Calculated properties

[PET-OMat-S+D3(BJ) (machine-learned potential)] MgCd3HgSeTe4 (P1): Hill-averaged shear modulus G_H = 12.52 GPa, isotropic Young's modulus in the Voigt–Reuss–Hill (VRH) scheme = 34.08 GPa, maximum zone-centre phonon frequency ω_max of the modelled cell = 281.1 cm^-1, ΔH_mix relative to Cd4HgSeTe4 (I-4) and Mg4HgSeTe4 (I-4) = 0.307 meV atom⁻¹, polycrystalline Poisson's ratio ν (Hill average) = 0.361, longitudinal sound speed in the polycrystalline material = 3.155 km s⁻¹
[SevenNet-0 (machine-learned potential)] Ba3In2As2P2 (Cm): Hill-averaged shear modulus G_H = 10.52 GPa, isotropic Young's modulus in the Voigt–Reuss–Hill (VRH) scheme = 28.16 GPa, maximum zone-centre phonon frequency ω_max of the modelled cell = 266.5 cm^-1, ΔH_mix relative to Ba3In2As4 (C2/m) and Ba3In2P4 (C2/m) = 2.304 meV atom⁻¹, polycrystalline Poisson's ratio ν (Hill average) = 0.339, longitudinal sound speed in the polycrystalline material = 2.938 km s⁻¹
[PET-OMAD-S (machine-learned potential)] Hf4MoPd3 (P4/mmm): Hill-averaged shear modulus G_H = 30.65 GPa, isotropic Young's modulus in the Voigt–Reuss–Hill (VRH) scheme = 86.05 GPa, elastic stiffness c11 = 173.3 GPa, elastic stiffness c12 = 135.1 GPa, elastic stiffness c13 = 141.8 GPa, elastic stiffness c33 = 156.7 GPa
[DFT-PBEsol] Ta2Nb2As3P5 (P1): Hill-averaged shear modulus G_H = 109.8 GPa, isotropic Young's modulus in the Voigt–Reuss–Hill (VRH) scheme = 267.8 GPa, maximum zone-centre phonon frequency ω_max of the modelled cell = 382.9 cm^-1, ΔH_mix relative to TaNbAs4 (Cm) and TaNbP4 (Cm) = 16.43 meV atom⁻¹, polycrystalline Poisson's ratio ν (Hill average) = 0.220, longitudinal sound speed in the polycrystalline material = 6.245 km s⁻¹
[PET-OMat-S (machine-learned potential)] In2Al3P4Sb (Cm): Hill-averaged shear modulus G_H = 35.69 GPa, isotropic Young's modulus in the Voigt–Reuss–Hill (VRH) scheme = 90.40 GPa, polycrystalline Poisson's ratio ν (Hill average) = 0.266, empirically estimated Vickers hardness = 5.389 GPa, longitudinal sound speed in the polycrystalline material = 5.450 km s⁻¹, polycrystalline shear wave velocity = 3.076 km s⁻¹
[PET-OMAD-S (machine-learned potential)] Ba2MgAgAl4 (C2/m): Hill-averaged shear modulus G_H = 22.56 GPa, isotropic Young's modulus in the Voigt–Reuss–Hill (VRH) scheme = 55.86 GPa, maximum zone-centre phonon frequency ω_max of the modelled cell = 310.8 cm^-1, ΔH_mix relative to BaAgAl2 (R-3m) and BaMgAl2 (R-3m) = 5.506 meV atom⁻¹, polycrystalline Poisson's ratio ν (Hill average) = 0.238, longitudinal sound speed in the polycrystalline material = 4.093 km s⁻¹
[SevenNet-l3i5 (machine-learned potential)] Sc2SbS (R-3m): Hill-averaged shear modulus G_H = 33.58 GPa, isotropic Young's modulus in the Voigt–Reuss–Hill (VRH) scheme = 89.52 GPa, elastic stiffness c11 = 129.6 GPa, elastic stiffness c12 = 56.64 GPa, elastic stiffness c13 = 76.88 GPa, elastic stiffness c33 = 125.3 GPa
[SevenNet-0 (machine-learned potential)] SrZnOTe (P63mc): Hill-averaged shear modulus G_H = 19.34 GPa, isotropic Young's modulus in the Voigt–Reuss–Hill (VRH) scheme = 51.12 GPa, elastic stiffness c11 = 74.92 GPa, elastic stiffness c12 = 38.84 GPa, elastic stiffness c13 = 32.88 GPa, elastic stiffness c33 = 71.16 GPa
[MACE-MPA-0 (machine-learned potential)] CeAu4ZnGa (I-4m2): Hill-averaged shear modulus G_H = 15.00 GPa, isotropic Young's modulus in the Voigt–Reuss–Hill (VRH) scheme = 42.81 GPa, maximum zone-centre phonon frequency ω_max of the modelled cell = 188.0 cm^-1, polycrystalline Poisson's ratio ν (Hill average) = 0.427, longitudinal sound speed in the polycrystalline material = 3.007 km s⁻¹, polycrystalline shear wave velocity = 1.072 km s⁻¹
[EAM (force field)] FeCo2Al8 (Immm) (remark: not the ground state; doubtful: it relaxed to a cell whose proportions differ from the given one's by over 8%): Hill-averaged shear modulus G_H = 29.34 GPa, isotropic Young's modulus in the Voigt–Reuss–Hill (VRH) scheme = 79.28 GPa, polycrystalline Poisson's ratio ν (Hill average) = 0.351, longitudinal sound speed in the polycrystalline material = 5.848 km s⁻¹, polycrystalline shear wave velocity = 2.803 km s⁻¹, Debye characteristic temperature from elastic data = 374.4 K
[SevenNet-l3i5 (machine-learned potential)] barium aluminate (BaAl2O4) (Ama2): Hill-averaged shear modulus G_H = 41.04 GPa, isotropic Young's modulus in the Voigt–Reuss–Hill (VRH) scheme = 105.9 GPa, polycrystalline Poisson's ratio ν (Hill average) = 0.291, longitudinal sound speed in the polycrystalline material = 5.942 km s⁻¹, polycrystalline shear wave velocity = 3.228 km s⁻¹, Debye characteristic temperature from elastic data = 431.2 K; vs observed: BaAl2O4 (P63): Debye temperature = 428 K (polycrystal, calorimetric, relaxation calorimetry)
[MACE-MPA-0 (machine-learned potential)] In2Au2Sn (P-3m1): Hill-averaged shear modulus G_H = 6.88 GPa, isotropic Young's modulus in the Voigt–Reuss–Hill (VRH) scheme = 19.65 GPa, elastic stiffness c11 = 60.38 GPa, elastic stiffness c12 = 42.55 GPa, elastic stiffness c13 = 40.31 GPa, elastic stiffness c33 = 48.50 GPa
[PET-OMat-S (machine-learned potential)] Sr2Ca2SiGe3N4 (Pm): Hill-averaged shear modulus G_H = 40.07 GPa, isotropic Young's modulus in the Voigt–Reuss–Hill (VRH) scheme = 101.4 GPa, maximum zone-centre phonon frequency ω_max of the modelled cell = 834.1 cm^-1, polycrystalline Poisson's ratio ν (Hill average) = 0.265, longitudinal sound speed in the polycrystalline material = 5.292 km s⁻¹, polycrystalline shear wave velocity = 2.991 km s⁻¹
[MACE-MPA-0 (machine-learned potential)] Ca2MgCo2 (C2/m) (remark: doubtful: it relaxed to a cell whose proportions differ from the given one's by over 8%): Hill-averaged shear modulus G_H = 19.10 GPa, isotropic Young's modulus in the Voigt–Reuss–Hill (VRH) scheme = 48.18 GPa, polycrystalline Poisson's ratio ν (Hill average) = 0.261, longitudinal sound speed in the polycrystalline material = 4.166 km s⁻¹, polycrystalline shear wave velocity = 2.369 km s⁻¹, Debye characteristic temperature from elastic data = 281.1 K
[PET-OMat-S+D3(BJ) (machine-learned potential)] Ba4Cu4TeSSe4 (P-1): Hill-averaged shear modulus G_H = 20.11 GPa, isotropic Young's modulus in the Voigt–Reuss–Hill (VRH) scheme = 53.04 GPa, maximum zone-centre phonon frequency ω_max of the modelled cell = 274.5 cm^-1, polycrystalline Poisson's ratio ν (Hill average) = 0.319, longitudinal sound speed in the polycrystalline material = 3.535 km s⁻¹, polycrystalline shear wave velocity = 1.822 km s⁻¹
[PET-OMat-S (machine-learned potential)] Pd2CoNiSn8 (I4/mmm): Hill-averaged shear modulus G_H = 16.07 GPa, isotropic Young's modulus in the Voigt–Reuss–Hill (VRH) scheme = 44.97 GPa, maximum zone-centre phonon frequency ω_max of the modelled cell = 163.9 cm^-1, ΔH_mix relative to PdNiSn4 (P4/mmm) and PdCoSn4 (P4/mmm) = -2.825 meV atom⁻¹, polycrystalline Poisson's ratio ν (Hill average) = 0.399, longitudinal sound speed in the polycrystalline material = 3.445 km s⁻¹
[EAM (force field)] Fe4Pt2Pd2Ni (C2/m) (remark: doubtful: it relaxed to a cell whose proportions differ from the given one's by over 8%): Hill-averaged shear modulus G_H = 46.10 GPa, isotropic Young's modulus in the Voigt–Reuss–Hill (VRH) scheme = 127.5 GPa, polycrystalline Poisson's ratio ν (Hill average) = 0.383, longitudinal sound speed in the polycrystalline material = 4.336 km s⁻¹, polycrystalline shear wave velocity = 1.891 km s⁻¹, Debye characteristic temperature from elastic data = 272.7 K
[DFT-PBEsol] ZrSi2C3 (Cm): Hill-averaged shear modulus G_H = 57.58 GPa, isotropic Young's modulus in the Voigt–Reuss–Hill (VRH) scheme = 156.7 GPa, polycrystalline Poisson's ratio ν (Hill average) = 0.360, longitudinal sound speed in the polycrystalline material = 7.917 km s⁻¹, polycrystalline shear wave velocity = 3.700 km s⁻¹, Debye characteristic temperature from elastic data = 540.7 K
[PET-OMat-S (machine-learned potential)] Ti4Mn2Rh4Au2AlGa3 (Fmm2): Hill-averaged shear modulus G_H = 58.48 GPa, isotropic Young's modulus in the Voigt–Reuss–Hill (VRH) scheme = 157.6 GPa, maximum zone-centre phonon frequency ω_max of the modelled cell = 343.0 cm^-1, ΔH_mix relative to Ti2MnRh2AuGa2 (P-4m2) and Ti2MnRh2AuAl2 (P-4m2) = -0.112 meV atom⁻¹, polycrystalline Poisson's ratio ν (Hill average) = 0.347, longitudinal sound speed in the polycrystalline material = 5.095 km s⁻¹
[Stillinger-Weber (force field)] CdZn3SeS2Te (Imm2): Hill-averaged shear modulus G_H = 33.68 GPa, isotropic Young's modulus in the Voigt–Reuss–Hill (VRH) scheme = 87.98 GPa, maximum zone-centre phonon frequency ω_max of the modelled cell = 425.1 cm^-1, ΔH_mix relative to CdZn3Se3Te (Imm2) and CdZn3S3Te (Imm2) = -1.326 meV atom⁻¹, polycrystalline Poisson's ratio ν (Hill average) = 0.306, longitudinal sound speed in the polycrystalline material = 4.902 km s⁻¹
[rigid-ion Morse (force field)] BaSrCo3O5 (Imm2) (remark: doubtful: it relaxed to a cell whose proportions differ from the given one's by over 8%): Hill-averaged shear modulus G_H = 40.66 GPa, isotropic Young's modulus in the Voigt–Reuss–Hill (VRH) scheme = 106.8 GPa, maximum zone-centre phonon frequency ω_max of the modelled cell = 599.4 cm^-1, ΔH_mix relative to Sr2Co3O5 (Immm) and Ba2Co3O5 (Immm) = 10.31 meV atom⁻¹, polycrystalline Poisson's ratio ν (Hill average) = 0.314, longitudinal sound speed in the polycrystalline material = 5.078 km s⁻¹
[PBEsol+U] BaSrZrTiO6 (F-43m): Hill-averaged shear modulus G_H = 103.3 GPa, isotropic Young's modulus in the Voigt–Reuss–Hill (VRH) scheme = 256.8 GPa, maximum zone-centre phonon frequency ω_max of the modelled cell = 807.5 cm^-1, polycrystalline Poisson's ratio ν (Hill average) = 0.243, longitudinal sound speed in the polycrystalline material = 7.295 km s⁻¹, polycrystalline shear wave velocity = 4.250 km s⁻¹
[PET-OMat-S+D3(BJ) (machine-learned potential)] Cd3HgSe2Te2 (Amm2): Hill-averaged shear modulus G_H = 12.19 GPa, isotropic Young's modulus in the Voigt–Reuss–Hill (VRH) scheme = 33.41 GPa, polycrystalline Poisson's ratio ν (Hill average) = 0.370
[GFN1-xTB (tight binding)] Al3GaPAs2Sb (P1): Hill-averaged shear modulus G_H = 27.75 GPa, isotropic Young's modulus in the Voigt–Reuss–Hill (VRH) scheme = 72.70 GPa, maximum zone-centre phonon frequency ω_max of the modelled cell = 395.2 cm^-1, ΔH_mix relative to Ga4PAs2Sb (I-4) and Al4PAs2Sb (I-4) = -26.13 meV atom⁻¹, polycrystalline Poisson's ratio ν (Hill average) = 0.310, empirically estimated Vickers hardness = 4.190 GPa